Calculations on Cd2 S2 Se3 Zn3 (space group Imm2, No. 44) (+1.5% biaxial strain in the (001) plane, other dimensions held) with RS-DDH yield a computed band gap of 2.02 eV.

With MACE-MPA-0 (machine-learned potential), we obtain for Ba2 Mn1 O6 Te1 (space group Fm-3m, No. 225) (+0.75% biaxial strain in the (001) plane) (remark: not the ground state) a volume of 14.7 Å³ per atom. Experimentally, unstrained Ba2 Mn1 O6 Te1 (Fm-3m) has a volume of 13.84 Å³/atom (100 K, diffraction).

Calculations on S2 Ti1 (space group Pa-3, No. 205) with DFT (r2SCAN) yield a density of states within about 0.4 eV of the Fermi level of 0.544 states/eV per atom.

With DFT (PBEsol), we obtain for cubic perovskite SrFeO<sub>3</sub> (space group Pm-3m, No. 221) a net moment of 0.69 μB per atom. Experimentally, SrFeO3 (Pm-3m) has a saturation moment per atom of 0.7 μB (in a saturating field, 4 K, pulsed-field magnetization along [111]).

Calculations on Al1 Hg1 Sc1 Zn1 (space group F-43m, No. 216) with DFT (PBEsol) (remark: without LO-TO splitting) yield a top optical phonon of 197 cm⁻¹.

With G0W0+BSE, we obtain for O4 Si1 Ti1 (space group P6<sub>3</sub>mc, No. 186) a binding energy of the lowest direct exciton of 2.102 eV, an energy of the lowest bright exciton of 5.809 eV and a refractive index at 589 nm with excitons of 1.603.

With DFT (r2SCAN), we obtain for Ge2 Hf1 O8 Zr1 (space group Cm, No. 8) a computed smallest direct gap of 4.623 eV.

Calculations on MgZrIrCo (space group F-43m) (+3% biaxial strain in the (110) plane) with MACE-MPA-0 (machine-learned potential) (remark: without LO-TO splitting) yield a top optical phonon of 304 cm⁻¹.

Calculations on CdHgSeTe (space group Pm) with BEEF-vdW yield a volume of 34.5 Å³ per atom.

With PET-MAD-S 1.6 (machine-learned potential), we obtain for Cs2 K1 Sc3 Te6 (space group C2/m, No. 12) an energy of formation of -1.50 eV per atom.

Calculations on Ba1 La1 Sn2 Zn2 (space group P-3m1, No. 164) with vdW-DF3-opt2 yield a volume of 28.4 Å³ per atom.

With DFT (r2SCAN), we obtain for Cu2 Se1 (space group P4<sub>3</sub>2<sub>1</sub>2, No. 96) (on the lattice of Cu2S) a computed smallest direct gap of 1.057 eV. Experiment gives unstrained Cu2 Se1 (fluorite, Fm-3m) a band gap of 1.2 eV (300 K, direct, uncertain).

Calculations on Hg1 Mg4 S5 (space group I-4m2, No. 119) with hybrid DFT (HSE06) yield a volume of 23.3 Å³ per atom.

Calculations on Ag1 Li1 Rh4 (space group Pmmm, No. 47) with DFT (r2SCAN) yield a lattice constant a of 2.722 Å, a lattice constant b of 3.798 Å, a lattice constant c of 8.128 Å, a density of 10.40 g/cm³, a mean distance to the nearest neighbour of 2.529 Å and a shortest distance from Li to its first shell of neighbours of 2.453 Å.

With PET-OMat-S (machine-learned potential), we obtain for Al2 As1 Ga3 P4 (space group Imm2, No. 44) an elastic Debye temperature of 430.4 K.

Calculations on Cu2 Hg1 Se4 Ti1 (space group I-42m, No. 121) with BLYP (remark: doubtful: it includes the strain energy of another functional's geometry) yield an energy of formation of -0.48 eV per atom.

With DFT (r2SCAN), we obtain for CsAgAsCl6 (space group C2) (+1% uniaxial strain along [001]) a volume of 34.0 Å³ per atom.

Calculations on Se6 Sn1 Ti2 (space group P-3m1, No. 164) with rVV10 yield an energy of formation of -0.79 eV per atom.

Calculations on Ge2 O7 Sc1 Y1 (space group C2, No. 5) with mBEEF (remark: doubtful: it includes the strain energy of another functional's geometry) yield an energy of formation of -2.89 eV per atom.

Calculations on Ti6Ga2C (space group P4/mmm) (+2% uniaxial strain along [001]) with DFT (r2SCAN) yield a lowest optical phonon at the zone centre (negative if imaginary) of 136.1 cm⁻¹.

Calculations on Ag2 Ba1 Sn2 (space group I4/mmm, No. 139) with hybrid DFT (HSE06) yield an energy of formation of -0.42 eV per atom.

With MACE-MPA-0 (machine-learned potential), we obtain for Au1 Co1 Sn1 (space group I4/mmm, No. 139) a bulk modulus of 92 GPa.

With LDA+U, we obtain for Cu4 Sc1 Zn1 (space group F-43m, No. 216) a density of states within about 0.2 eV of the Fermi level of 0.501 states/eV per atom.

With PBEsol+DMFT, we obtain for Ba1 Br6 Ni1 (space group R-3m, No. 166) a largest lasting moment of a d shell in the paramagnet of 0.044 μB and a largest instantaneous moment of a d shell of 1.066 μB.